Compound; Space group; Case; Functional; Remark; Highest Γ-point phonon frequency [cm-1]; experiment
BaInGa3; I-4m2; +3% biaxial strain in the (001) plane, other dimensions held; DFT-HSE06; without LO-TO splitting; 186; -
Cd4 Se2 Te3 Zn1; R3m, No. 160; -; SG4; without LO-TO splitting; 194; -
zinc-blende GaN; -; (110) plane strained biaxially by +2%; DFT-PBEsol; without LO-TO splitting; 522; unstrained GaN (F-43m): highest zone-centre phonon = 552 cm⁻¹
Co4 Ti3 Zn1; R-3m, No. 166; -; DFT-r2SCAN; without LO-TO splitting; 301; -